[r2SCAN] TaPd2Cu in Pmmn: states at the Fermi level = 0.48 per eV per atom
[r2SCAN] AsNbZr in Pnma: reflectance (450 nm) = 49 %, reflectance (550 nm) = 54 %, reflectance (633 nm) = 54 %, reflectance (650 nm) = 54 %
[r2SCAN+rVV10 shifted to the HSE06 gap] C3H4N4O in P21/c: refractive index at 589 nm (at 27° from a) = 1.49, refractive index at 589 nm (at 50° from c) = 1.89, refractive index at 589 nm (along b) = 1.94
[HSE06] Co4FeLa2O15Sr3 in P1: calculated band gap = 0.0 eV
[r2SCAN] Au3CaGe in I4mm: unscreened plasma energy of free electrons = 5.70 eV, lowest plasmon = 10.58 eV, plasmonic quality −ε1/ε2 at 633 nm = 0.38, sunlight absorbed by an opaque piece = 36 %, daylight through a 10 nm film = 27 %, width of hyperbolic range = 0.00 eV
[HSE06] GeO8WY2 in I-4: calculated least direct gap = 4.83 eV, calculated band gap with spin-orbit coupling = 4.57 eV, calculated least direct gap with spin-orbit coupling = 4.80 eV
[r2SCAN+U] MgMoNbO6 in P42nm: other spins edge below the valence band top = 0.82 eV, other spins edge above the conduction band bottom = 0.45 eV
[HSE06] Cm2GeBr2 in P-3m1: calculated least direct gap = 0.53 eV, calculated band gap with spin-orbit coupling = 0.49 eV
[r2SCAN+rVV10] Br2HgNa2O in Cmcm: electrons per atom (filled shells, Hg 5d) = 9.7, band centre from the valence band top (filled shells, Hg 5d) = -5.27 eV, electrons per atom (filled shells, O 2p) = 5.1, band centre from the valence band top (filled shells, O 2p) = -2.12 eV, electrons per atom (filled shells, Br 4p) = 5.7, band centre from the valence band top (filled shells, Br 4p) = -0.84 eV
[r2SCAN+rVV10] C6H22N4OS3Sn in P-1: elastic constant (C44) = 9.6 GPa, elastic constant (C55) = 8.6 GPa, elastic constant (C66) = 8.3 GPa, elastic constant (C14) = -1.3 GPa, elastic constant (C15) = 0.4 GPa, elastic constant (C16) = 0.1 GPa
[r2SCAN] Ca2InO6Ta in C2/m: nearest neighbours (Ta–O) = 1.98 Å, nearest neighbours (In–O) = 2.13 Å, nearest neighbours (Ca–O) = 2.31 Å
[r2SCAN+U] Mn2V3O8 in C2/m: shear modulus = 48.4 GPa, Young's modulus = 131 GPa, Poisson ratio = 0.35, density = 4.55 g/cm³, hydrostatic bulk modulus = 147 GPa, universal anisotropy index = 2.2
[r2SCAN+rVV10] antimony triselenide (Sb2Se3) in Fdd2: gap slope with pressure = -210 meV/GPa, calculated gap slope with log volume = 4.06 eV, calculated least direct gap slope with log volume = 4.02 eV, hydrostatic bulk modulus = 19.3 GPa; vs measured: Sb2Se3 (Pnma): pressure slope of the gap = -140 meV/GPa, bulk modulus = 32.7 GPa (powder, pressure-volume equation of state)
[r2SCAN+U] AgF6NiPd in P42nm: volume = 13 Å³/atom
[r2SCAN] SrYAuSi3 in Fmmm: reflectance (450 nm) = 47 %, reflectance (550 nm) = 45 %, reflectance (633 nm) = 44 %, reflectance (650 nm) = 44 %
[r2SCAN+U+rVV10] TlHgMn2Cl8 in P-1: sizes of spin moments (with spin-orbit coupling, Mn) = 4.09 μB, net spin moment (with spin-orbit coupling) = 9.00 μB per formula unit
[r2SCAN+U shifted to the HSE06 gap] MgNiO4Pd in Imma: calculated onset above band gap = 0.71 eV, onset of direct absorption at 10 per μm = 3.13 eV, direct absorption at 589 nm = 0.90 per μm, efficiency of an ideal solar cell 0.5 μm thick by direct absorption = 12.2 %
[r2SCAN] Ag2N4O8Pd in P21/c: electrons per atom (filled shells, O 2p) = 4.4, band centre from the valence band top (filled shells, O 2p) = -4.45 eV
[r2SCAN+SOC] Fe5Ni4 in I4/mmm: orbital moments (spins along c, Ni) = 0.041 μB, orbital moments (spins along a, Ni) = 0.050 μB
[r2SCAN] AgCuF6Ge in P-31c: electrons per atom (filled shells, Ge 4p) = 0.7, band centre from the Fermi level (filled shells, Ge 4p) = -8.94 eV, electrons per atom (filled shells, F 2p) = 5.6, band centre from the Fermi level (filled shells, F 2p) = -6.97 eV
[r2SCAN+rVV10] KS2U in R-3m: net moment = 0.8 μB/atom
[r2SCAN] NPaS in P4/nmm: shear modulus = 79.2 GPa, Young's modulus = 203 GPa, Poisson ratio = 0.28, density = 9.36 g/cm³, hydrostatic bulk modulus = 154 GPa, universal anisotropy index = 0.44
[r2SCAN] Hf6Rh5Zn in Immm: states at the Fermi level = 0.74 per eV per atom
[r2SCAN] Ir2Sb2Sr in C2/m: nearest neighbours (Ir–Sb) = 2.61 Å, nearest neighbours (Sr–Sb) = 3.31 Å